Simulation summary

crystal & space group & system & functional & remark & result & measured \\
\hline
anatase HfO$_{2}$ & - & - & SCAN & doubtful: it includes the strain energy of another functional's geometry & heat of formation -3.89 eV/atom & HfO2 (phase not stated): formation enthalpy = -271 kcal/mol (298 K) \\
Sr$_{2}$CeWS$_{6}$ & P4/mmm & - & PBEsol & doubtful & total magnetic moment per atom 0.05 μB/atom & - \\
rock-salt NdSe & - & - & PBE & without LO-TO splitting & highest-frequency Γ mode without LO–TO splitting 165 1/cm & - \\
Na3VAs2Cl2 & Fmm2 & at 2 GPa & vdW-DF-cx & - & cell volume per atom 22.6 Å3/atom & - \\
Cd$_{2}$Zn$_{3}$S$_{4}$Se & R3m & - & PBEsol & - & hole effective mass (harmonic mean over directions) 0.298 m_0 & - \\
CsCuS$_{2}$ & Cmcm & - & PBEsol & - & heat of formation -0.59 eV/atom & - \\
B2 CsAu & - & - & r2SCAN & - & cell volume per atom 39.2 Å3/atom & volume = 38.71 Å³/atom (diffraction) \\
ZnTe & F-43m & -3% uniaxial strain along [110] & PBE0 & - & calculated electronic band gap 2.51 eV & unstrained ZnTe (F-43m): band gap = 2.3 eV (bulk) \\